First-principles data

Q: What does PBEsol give for nickel diselenide (NiSe$_{2}$) (space group Pa$\bar{3}$, cubic)?
A: The volume is 16.5 Å³ per atom.
Experiment gives NiSe2 (Pa-3) a volume of 17.67 Å³/atom (diffraction).

Task: estimate the PBEsol result for Al$_{6}$P$_{5}$N (space group P31m, trigonal).
Answer: volume 18.3 Å³ per atom